Sn3SiO8 (Pmmm, #47) was studied in PBE, where its ΔH_f equals -1.71 eV/atom.
Cd5Hg3Te8 (Cm, #8) was studied in PBE+D3(BJ) (remark: doubtful: it includes the strain energy of another functional's geometry), where its ΔH_f equals -0.24 eV/atom.
SrSn2Si2 (P-3m1, #164) was studied in MACE-MPA-0 (machine-learned potential), where its ΔH_f equals -0.06 eV/atom.
In the lab, TiSi2 (Fddd) shows a formation enthalpy of -170.9 kJ/mol (powder, high-temperature calorimetry). C54 TiSi2 (Fddd) was studied in PBE, where its ΔH_f equals -0.54 eV/atom.